Computed values

1. TaPtCu [Ama2]: r2SCAN meta-GGA elastic shear modulus 76 GPa, Young's modulus 207 GPa
2. Al2CrS4 [#227]: r2SCAN meta-GGA maximum local magnetic moment 3.27 Bohr magnetons, saturation magnetization 0.36 T, magnitude of the spin polarization at the Fermi level 100 %, energy gain of the FM state over the most stable alternative spin configuration 30 meV per magnetic atom
3. Sr4ZnO5 [P-3m1]: r2SCAN meta-GGA magnetization M 0.0 Bohr magnetons per atom
4. KNiO2 [#12]: r2SCAN meta-GGA calculated min. direct gap 0.79 eV
5. Pt2IrO6 [#14]: r2SCAN meta-GGA magnetization M 0.0 Bohr magnetons per atom
6. TaMn2Fe6 [#141], (110) face: r2SCAN meta-GGA E_surf 2.5 J/m^2
7. RbAu [P63/mmc], (10-11) surface: r2SCAN meta-GGA E_surf 0.0 J/m^2
8. MgMn7H6 [Fm-3m]: r2SCAN meta-GGA maximum local magnetic moment 3.17 Bohr magnetons, saturation magnetization 0.00 T, magnitude of the spin polarization at the Fermi level 0.00 %, energy gain of the FM state over the most stable alternative spin configuration -99 meV per magnetic atom
9. Cu5RuO4 [C2/m]: r2SCAN meta-GGA ΔE_f -0.6 eV atom⁻¹
10. FeSi2O6 [#5]: r2SCAN+U D_calc 2.83 g/cm³, decomposition energy (negative if stable) 203 meV per atom
11. Fe6NiRh4Ga [#47]: r2SCAN meta-GGA bulk elastic modulus 202 GPa
12. keutschite (AgCu2AsS4): r2SCAN+rVV10 bulk elastic modulus 78 GPa
13. Sc4CS3 [I4/mmm]: r2SCAN meta-GGA D_calc 3.59 g/cm³, decomposition energy (negative if stable) 75 meV per atom, N(E_F) 0.36 per eV per atom
14. Mn5C2 [C2/c]: r2SCAN meta-GGA magnetization M 0.2 Bohr magnetons per atom
15. Mo3S7 [#5]: r2SCAN+rVV10 magnetization M 0.0 Bohr magnetons per atom
16. GeW2O6 [#11]: r2SCAN+rVV10 calculated band gap 0.0 eV
17. tetragonal barium dicarbide: r2SCAN+rVV10 calculated band gap 1.8 eV
18. Sn2V3S6 [#148], (01-12) face: r2SCAN meta-GGA E_surf 0.4 J/m^2
19. Pd9Pb [#65]: r2SCAN meta-GGA cell volume per atom 16 A^3/atom
20. ZnCr2ZrSe6 [#26]: r2SCAN+rVV10 cell volume per atom 22 A^3/atom
21. Sc3C4 [#12]: r2SCAN meta-GGA cell volume per atom 12 A^3/atom
22. In2RuVO8 [#13]: r2SCAN meta-GGA magnetization M 0.0 Bohr magnetons per atom
23. Sn3BN5 [#55]: r2SCAN meta-GGA magnetization M 0.0 Bohr magnetons per atom
24. Ge2SiP4 [#62]: r2SCAN+rVV10 magnetization M 0.0 Bohr magnetons per atom
25. Sr3BiN [#194]: HSE06 with spin-orbit coupling calculated band gap 0.7 eV [measured: Sr3BiN (Pm-3m): optical gap 0.89 eV (at an unstated temperature, by diffuse reflectance, on a powder)]
26. AgBi2SbO6 [#14]: r2SCAN+rVV10 calculated band gap 1.8 eV
27. Co2NiGa4 [#139]: r2SCAN meta-GGA elastic shear modulus 71 GPa, Young's modulus 184 GPa
28. PtSb2S4 [#14]: r2SCAN+rVV10 ΔE_f -0.4 eV atom⁻¹
29. Ni2Be3B [#194], compare: mixture: LDA against the same mixture energy above the competing phase assemblage in the local-density approximation 36 meV per atom
30. LiBiS2 [#164]: mBJ calculated TB-mBJ bandgap 2.14 eV
31. Al2MoSe4 [#2], no spin: r2SCAN+rVV10 ΔE_f -0.8 eV atom⁻¹
32. Ga2GeSb [#8]: r2SCAN+rVV10 cell volume per atom 25 A^3/atom